First-principles data

- PbHg<sub>2</sub>SiAs<sub>4</sub> in I-42m: PET-OMat-S (machine-learned potential) Voigt–Reuss–Hill shear modulus 19.17 GPa, E<sub>VRH</sub> 51.03 GPa, elastic stiffness c11 67.94 GPa, elastic stiffness c12 43.16 GPa, elastic stiffness c13 41.18 GPa, elastic stiffness c33 65.61 GPa
- Zn<sub>7</sub>MgS<sub>7</sub>Se in P3m1: B3PW91 calculated minimum vertical band gap 3.276 eV, median optical excitation energy 7.772 eV
- GaNi<sub>2</sub>Ti in P4/mmm, keeping the TiNi<sub>2</sub>Al lattice: r2SCAN meta-GGA (remark: without LO-TO splitting) highest phonon wavenumber at q = 0 (without LO–TO splitting) 284 1/cm
- Pd<sub>2</sub>Pt<sub>7</sub>Cu<sub>5</sub>W<sub>2</sub> in I-42m: DFT (PBEsol) V/N 13.9 Å³ per atom
- In<sub>4</sub>Rh<sub>6</sub>NbTi in Cmmm: PET-MAD-S 1.6 (machine-learned potential) (remark: doubtful: it relaxed to a cell whose proportions differ from the given one's by over 8%) Voigt–Reuss–Hill shear modulus 39.38 GPa, E<sub>VRH</sub> 108.7 GPa, Voigt-Reuss-Hill Poisson ratio ν<sub>VRH</sub> 0.380, speed of sound (longitudinal, polycrystalline) 4.430 km/s, isotropic aggregate V<sub>S</sub> 1.949 km/s, Debye temperature derived from elastic moduli 258.6 K
- MoS<sub>2</sub> in P6<sub>3</sub>mc: DFT-LDA V/N 16.4 Å³ per atom [observed: MoS2 (R3m): volume = 17.61 Å³/atom (diffraction)]
- TaSn<sub>2</sub>FeO<sub>8</sub> in Immm: r2SCAN-L (remark: not the ground state) largest local spin magnetic moment μ<sub>spin</sub> 4.031 μB
- Sc3Ag3VTe8 in R-3m: DFT (PBEsol) density of states N(E) averaged over approximately E<sub>F</sub> ± 0.4 eV 0.415 states/eV per atom, spin polarization ratio near the Fermi energy 49.72 %, largest local spin magnetic moment μ<sub>spin</sub> 1.785 μB
- C<sub>3</sub>H<sub>12</sub>GaN in R3m, pressurized to 2 GPa: r2SCAN+D3(BJ) lowest Γ-point phonon frequency excluding acoustic modes (imaginary reported as negative) -132.8 1/cm
- AgCu in Pmma: r2SCAN meta-GGA (remark: doubtful) mean magnitude of the group velocity on the Fermi surface 10.09 10⁵ m/s
- Zr<sub>2</sub>GeSb<sub>3</sub> in P-4m2: PET-MAD-S 1.6 (machine-learned potential) Voigt–Reuss–Hill shear modulus 53.27 GPa, E<sub>VRH</sub> 132.2 GPa, elastic stiffness c11 127.2 GPa, elastic stiffness c12 68.10 GPa, elastic stiffness c13 48.79 GPa, elastic stiffness c33 182.7 GPa
- Rh<sub>5</sub>Hf<sub>3</sub> in Pbam: vdW-DF-cx density of states N(E) averaged over approximately E<sub>F</sub> ± 0.4 eV 0.467 states/eV per atom
- CaFeBi2O6 in R3: PBEsol+SOC calculated band gap 0.00 eV
- MoLi<sub>2</sub>F<sub>6</sub> in P312: PBEsol+SOC density of states N(E) averaged over approximately E<sub>F</sub> ± 0.2 eV 0.829 states/eV per atom, largest local spin magnetic moment μ<sub>spin</sub> 1.674 μB, highest atom-resolved orbital moment m<sub>L</sub> in absolute value 0.258 μB
- HgO in P3<sub>2</sub>21, +1.5% biaxial strain in (10-10), no Poisson relaxation: HSE06+D3 avg. NN distance r<sub>NN</sub> 2.027 Å, minimum first-shell coordination distance d<sub>min</sub> of Hg 2.027 Å, first-shell Hg bond distance (max.) 2.027 Å
- AgNiBa<sub>4</sub>O<sub>8</sub> in Cmmm, uniaxially strained by +2% along [100]: r2SCAN meta-GGA density of states N(E) averaged over approximately E<sub>F</sub> ± 0.4 eV 0.614 states/eV per atom, spin polarization ratio near the Fermi energy -26.62 %, largest local spin magnetic moment μ<sub>spin</sub> 0.268 μB, strain energy E<sub>s</sub> 1.790 meV/atom, σ<sub>uniaxial</sub> (tensile > 0) 2.490 GPa
- SnSe in I4/m, +1.6% biaxial strain in (001), no Poisson relaxation: HSE06 hybrid DFT calculated minimum vertical band gap 1.843 eV [observed: unstrained SnSe (orthorhombic (GeS-type, Pnma)): smallest direct gap = 1.07 eV (single crystal, 20 K, photoreflectance)]
- AlGaIn6N6As2 in Cm: DFT (PBEsol) V/N 16.7 Å³ per atom
- In<sub>5</sub>PdY<sub>3</sub> in P-62m, uniaxially strained by +1.5% along [1-100]: HSE06 hybrid DFT calculated band gap 0.00 eV
- SnW2O8 in P-3m1: HSE06+D3 calculated minimum vertical band gap 5.824 eV, hole effective mass (harmonic mean over directions) 2.550 m₀
- Ge<sub>4</sub>SeTe<sub>3</sub> in Pmc2<sub>1</sub>: GW (G₀W₀@r2SCAN) calculated band gap 0.49 eV
- Nb<sub>2</sub>PdS<sub>6</sub> in C2/m, pressurized to 1 GPa: r2SCAN+D3(BJ) V/N 18.8 Å³ per atom
- BaLaFeO4 in I4mm: PBEsol+DMFT max. long-lived d moment (PM state) 4.631 μB, highest instantaneous on-site magnetic moment of the d electrons 4.664 μB
- SnPb<sub>7</sub>Se<sub>8</sub> in Fm-3m, -0.5% (001) biaxial strain: HSE06 hybrid DFT calculated minimum vertical band gap 0.313 eV, strain energy E<sub>s</sub> 0.659 meV/atom, avg. in-plane stress (+ = tension) -0.713 GPa